DFT results

## ZrHf3S8, sheet
PBE results
ionisation energy: 6.43 eV

## trigonal ordered Cd0.5Zn0.5S0.5Se0.5 (space group P3m1), lattice fixed to that of HgZnSSe
PBEsol results
calculated bandgap: 0.68 eV
measured: Cd0.5Zn0.5S0.5Se0.5 (wurtzite, P63mc): band gap 2.45 eV (film, 300 K, optical transmission)

## trigonal WVS3Se (space group P3m1)
LDA results
magnetization M: 0.11 μB/atom

## Sc3AlN4 (space group P4/mmm), +2.4% uniaxial strain along [110], other dimensions held
PBEsol results
average nearest-neighbour interatomic distance: 2.117 angstrom
smallest first-neighbour distance of scandium: 2.106 angstrom
longest Sc–X distance (X = first-shell neighbor): 2.287 angstrom

## rocksalt InP
optB88-vdW results
remark: without LO-TO splitting
top zone-centre optical mode: 150 cm^-1
measured: InP (zinc blende (B3), F-43m): highest zone-centre phonon 306.9 cm⁻¹ (confocal micro-Raman)

## orthorhombic Ag3Sb (space group Pmm2), -0.8% [100] uniaxial strain
r2SCAN results
DOS within ~0.2 eV of E_F: 0.291 states/eV per atom
average Fermi velocity: 8.672 10⁵ m/s
ΔE vs. the undeformed cell: 0.211 meV atom⁻¹
σ_uniaxial (tensile > 0): -0.479 GPa

## orthorhombic ordered Hf0.5Zr0.5SnO4 (space group Pmmm)
PBE results
m_h* (harmonic average over directions): 1.784 m0
Hill shear modulus: 90.61 GPa
Young's modulus E in the Hill approximation: 233.8 GPa

## orthorhombic Ni5Si3 (space group Cmmm)
MACE-MPA-0 (machine-learned potential) results
volume: 11.0 A^3/atom